formula; space group; case; experimental value; theory; remark; result
wurtzite CdTe; -; (101̄0)-oriented surface, 8.1-Å-thick slab; CdTe (cubic, F-43m): electron affinity 4.28 eV; AM05; -; E_vac − E_CBM 3.83 eV
orthorhombic W₃Mo₂; Fmmm; (010)-oriented surface, 4.4-Å-thick slab; -; PET-OMat-S (machine-learned potential); -; E_surf 2.88 J/m2
WC-type VN; P-6m2; -; -; GGA-PBEsol; -; mean Fermi velocity ⟨v_F⟩ 2.528 10⁵ m/s
hexagonal Ti₄InC₂Sb; P6̄m2; neutral point defect v(Ti) (site 2 of 2), 32 atoms per supercell; -; GGA-PBE; -; DOS within ~0.4 eV of E_F 0.550 states/eV per atom
Al4Ga3P5As2; R3m; Pb substituting for Al (site 4 of 4), 25% Pb; -; r²SCAN; doubtful: the moment doesn't fit the electron count, so bands are partly filled on this k-mesh; "total spin moment per cell 0.759 Bohr magnetons; largest atomic spin magnetic moment 0.154 Bohr magnetons"
In2PSb; R3m; -; -; GGA-PBE; -; wavenumber of the lowest-lying optical phonon at the Brillouin zone centre (negative if imaginary) 40.92 1/cm
SnGeSe4; I-4; under +0.8% of biaxial strain in the (001) plane; -; HSE; -; "calculated widest gap in the density of states around E_F 2.230 eV; calculated energy of the lowest unoccupied state relative to the highest occupied state 2.230 eV"
rhombohedral IrCo₃Si₄; R3; -; -; GGA-PBEsol; -; bulk modulus B 247 GPa
orthorhombic Cd₄SeTe₃; Pmm2; point defect Sb(Se), sublattice concentration 1/4; -; MACE-MPA-0 (machine-learned potential); -; substitution energy 1.32 eV
monoclinic BiSbTe₃; C2/m; -; -; PBE+D3(BJ); -; "unit cell dimension a 20.16 Å; cell length b 4.320 Å; c-axis length 7.497 Å; density ρ 7.314 g/cm^3; average nearest-neighbor distance 3.043 Å; angle between the a and c axes of the conventional cell 97.04 deg"
NaLaCd4P4; P2/m; -; -; revPBE; -; calculated energy gap 0.97 eV
TaW; Cmmm; (010) surface, 18.5 Å film; -; RPBE; -; DOS within ~0.2 eV of E_F 0.835 states/eV per atom
alpha-SnO; -; sheet, 2 layers thick; SnO (P4/nmm): ionisation energy 4.65 eV (film, p-type, measured in air, photoelectron spectroscopy in air); PBE+D3(BJ); -; ionization potential (IP) 4.52 eV
baddeleyite-type TaNO; -; -; smallest direct gap 2.67 eV (powder, optical); SCAN; -; calculated direct band gap 2.469 eV
Si7C; P-43m; -; -; rSCAN; -; DOS within ~0.4 eV of E_F 0.053 states/eV per atom
rhombohedral BiSbSeTe₂; R3m; sheet, 2 layers thick; -; PBEsol+D3; -; cleavage energy E_cl 0.55 J/m2
CaCd₃; -; (111) film, ~13 Å thick, outermost Ca replaced by La; -; GGA-PBEsol; -; work function Φ 2.98 eV
Al7P2As5; R3m; Be substituting for Al (site 1 of 7), 1 in 21; -; SCAN; doubtful: it includes the strain energy of another functional's geometry; substitution energy 1.74 eV
rhombohedral Sn₄S₇Se; R3m; neutral point defect Se(Sn) (next to 6 S), 24-atom simulation cell, with respect to the elemental phases; -; PBE+D3; doubtful: it includes the strain energy of another functional's geometry; energy of formation 2.22 eV
orthorhombic TaRhTe₄; Pmn2₁; sheet, 2 layers thick; -; PBE+D3(BJ); -; work function Φ 4.44 eV
Cd₂As₂O₇; -; (110) film, thickness t ≈ 11 Å; -; rev-vdW-DF2; -; ionization potential (IP) 7.47 eV
hexagonal TaSe₂; P6₃/mmc; sheet, 5 layers thick; -; r²SCAN; -; DOS within ~0.2 eV of E_F 0.770 states/eV per atom
tetragonal ZrTiN₂; P4/mmm; (110)-oriented surface, 4.5-Å-thick slab; -; GGA-PBE; -; "average nearest-neighbor distance 2.122 Å; slab thickness d between the centres of the outermost atoms 2.265 Å; separation of the closest pair of atoms 2.070 Å"
PtPdTe4; C2/m; -; -; PET-MAD-S 1.6 (machine-learned potential); -; V/N 25.8 Å³ per atom